Simulation summary

PBE+D3(BJ) gives hexagonal HfSSe [No. 186] a volumetric mass density of 7.048 g/cm3, an average nearest-neighbor distance ⟨d$_{NN}$⟩ of 2.595 Å, a lattice parameter along the a axis of 3.567 Å, a lattice constant c of 12.38 Å and an average nearest-neighbor distance at the 6-coordinate Hf site of 2.620 Å.
PBE gives cubic CdO [No. 216] (+1% biaxial strain in the (110) plane) a volume of 17.2 Å³ per atom. As measured, unstrained CdO (Fm-3m) has a volume of 12.94 Å³/atom (diffraction).
PBE gives AuIn2Sb2 [P-3m1] (at 2 GPa) (remark: doubtful) a minimum distance from Au to its nearest neighbors of 2.843 Å and a longest Au–neighbour distance in the first coordination sphere of 2.862 Å.
MACE-MPA-0 (machine-learned potential) predicts that rhombohedral ordered Hf$_{0.8}$Zr$_{0.2}$N [No. 166] (+1% uniaxial strain along [11-20]) has a volume of 11.8 Å³ per atom.
PBEsol gives rhombohedral ordered AgTa$_{0.5}$Nb$_{0.5}$O$_{3}$ [No. 148] a Debye temperature (elastic) of 424.8 K.
HSE06@PBE predicts that trigonal Al$_{3}$AsP$_{2}$ [No. 156] has a calculated lowest direct bandgap of 3.227 eV.
r2SCAN predicts that tetragonal ordered Sc$_{0.25}$In$_{0.25}$Al$_{0.5}$N [No. 123] has a G$_{H}$ of 159.3 GPa, a Young's modulus E in the Hill approximation of 387.2 GPa, a C$_{11}$ of 468.9 GPa, a C$_{12}$ of 54.02 GPa and a C$_{13}$ of 156.2 GPa.
revTPSS predicts that hcp Ti (+1.6% biaxial strain in the (0001) plane) has a DOS within ~0.2 eV of E$_{F}$ of 1.019 states/eV per atom, an E(ε) − E(0) of 4.426 meV/atom and an average in-plane stress (σ$_{xx}$ + σ$_{yy}$)/2 (tensile > 0) of 3.327 GPa.
PBE+U predicts that Gd2Cu5Zn2 [R-3m] has a lattice parameter along the a axis of 5.231 Å and a lattice constant c of 37.93 Å.
rigid-ion Morse (force field) predicts that MgZnO2 [P-4m2] (+1% biaxial strain in the (001) plane) has a lowest optical phonon frequency at Γ (imaginary shown as negative) of 205.1 cm⁻¹.
MACE-MPA-0 (machine-learned potential) predicts that cubic ordered NiIn$_{1.25}$Ga$_{0.75}$ [No. 215] has a G$_{H}$ of 28.37 GPa, a Young's modulus E in the Hill approximation of 75.78 GPa, a C$_{11}$ of 120.5 GPa, a C$_{12}$ of 54.88 GPa, a C$_{44}$ of 25.76 GPa and a polycrystalline Poisson's ratio ν (Hill average) of 0.335.
PBE gives cubic F$_{6}$HfNi [No. 225] a volumetric mass density of 4.498 g/cm3, an average nearest-neighbor distance ⟨d$_{NN}$⟩ of 2.005 Å, a lattice parameter along the a axis of 8.034 Å and an average nearest-neighbor distance at the 6-coordinate Hf site of 2.004 Å.
EAM (force field) predicts that Fe14CoNi [Cmmm] has a G$_{H}$ of 75.52 GPa and a Young's modulus E in the Hill approximation of 197.4 GPa.
PET-OMat-S (machine-learned potential) predicts that orthorhombic Co$_{4}$HfSi$_{4}$V [No. 65] has a lowest optical phonon frequency at Γ (imaginary shown as negative) of 87.31 cm⁻¹.
PET-OMat-S (machine-learned potential) predicts that trigonal Al$_{3}$GaIn$_{2}$P$_{6}$ [No. 156] has a G$_{H}$ of 39.83 GPa, a Young's modulus E in the Hill approximation of 100.8 GPa, a C$_{11}$ of 127.2 GPa, a C$_{12}$ of 48.60 GPa, a C$_{13}$ of 36.14 GPa and a C$_{33}$ of 150.1 GPa.
SevenNet-0 (machine-learned potential) predicts that cubic Ag$_{2}$Br$_{6}$Se [No. 225] has a formation energy of -0.13 eV per atom.
PBEsol+D3(BJ) predicts that hexagonal ordered InGa$_{0.5}$Al$_{0.5}$O$_{3}$ [No. 187] (remark: doubtful: it includes the strain energy of another functional's geometry) has a formation energy of -2.09 eV per atom.
MACE-MPA-0 (machine-learned potential) predicts that tetragonal Al$_{2}$LaO$_{6}$Y [No. 123] has a lowest optical phonon frequency at Γ (imaginary shown as negative) of -62.86 cm⁻¹.
PBE gives orthorhombic AsBInSb [No. 25] a volume of 23.6 Å³ per atom.
PET-OMat-S (machine-learned potential) predicts that hexagonal GdInPb [No. 194] has a C$_{11}$ of 47.45 GPa, a C$_{12}$ of 70.98 GPa, a C$_{13}$ of 22.51 GPa, a C$_{33}$ of 70.43 GPa and a C$_{44}$ of 17.83 GPa.
SevenNet-l3i5 (machine-learned potential) predicts that trigonal CuPd$_{5}$Sn$_{6}$ [No. 164] has a G$_{H}$ of 14.01 GPa, a Young's modulus E in the Hill approximation of 39.97 GPa, a C$_{11}$ of 103.0 GPa, a C$_{12}$ of 96.27 GPa, a C$_{13}$ of 72.51 GPa and a C$_{33}$ of 124.2 GPa.
PBEsol gives orthorhombic Ge$_{3}$NiPt$_{5}$Si [No. 38] a lattice parameter along the a axis of 7.365 Å, a lattice parameter b of 3.463 Å, a lattice constant c of 11.95 Å, a volumetric mass density of 13.96 g/cm3, an average nearest-neighbor distance ⟨d$_{NN}$⟩ of 2.466 Å and a minimum distance from Ge to its nearest neighbors of 2.468 Å.
PBE predicts that fluorite-type Al$_{2}$Pt [No. 225] has a DOS within ~0.2 eV of E$_{F}$ of 0.398 states/eV per atom and an average Fermi velocity of 9.893 10⁵ m/s.
PBEsol predicts that hexagonal GeNa$_{6}$S [No. 187] (at 2 GPa) has a DOS within ~0.2 eV of E$_{F}$ of 0.263 states/eV per atom.
MEAM (force field) predicts that tetragonal Fe$_{3}$MnNi$_{4}$ [No. 139] (+1% uniaxial strain along [001]) has an E(ε) − E(0) of 0.653 meV/atom and a longitudinal stress in uniaxial tension (+) or compression (−) of 1.813 GPa.
MACE-MPA-0 (machine-learned potential) gives monoclinic AsBiO$_{4}$Y$_{4}$ [No. 12] (-1.5% uniaxial strain along [010]) an E(ε) − E(0) of 1.151 meV/atom and a longitudinal stress in uniaxial tension (+) or compression (−) of -1.250 GPa.
PBEsol gives α-Ga$_{2}$O$_{3}$ a bulk modulus B$_{0}$ of 220 GPa. When it is measured, the bulk modulus is 220 GPa (powder, synchrotron X-ray diffraction in a diamond-anvil cell).
PBEsol gives TiO2 [P3221] a volume of 19.7 Å³ per atom. Experiment gives TiO2 (P42/mnm) a volume of 10.39 Å³/atom (diffraction).
PBEsol predicts that a two-dimensional structure of Hf$_{2}$S$_{3}$Se$_{3}$Sn (-1.5% biaxial strain in its plane) (remark: doubtful) has an ionisation energy of 6.04 eV.
PBE gives orthorhombic Ge$_{3}$MnMo$_{2}$Sc$_{2}$ [No. 72] a largest on-site spin moment of 2.520 μ_B.
PET-OMAD-S (machine-learned potential) predicts that NaLiS2 [P63/mmc] (+1.5% biaxial strain in the (0001) plane) has a volume of 19.5 Å³ per atom.
PBE gives monoclinic C$_{2}$KLaO$_{6}$ [No. 8] (-1.5% biaxial strain in the (001) plane) a calculated energy band gap of 4.08 eV.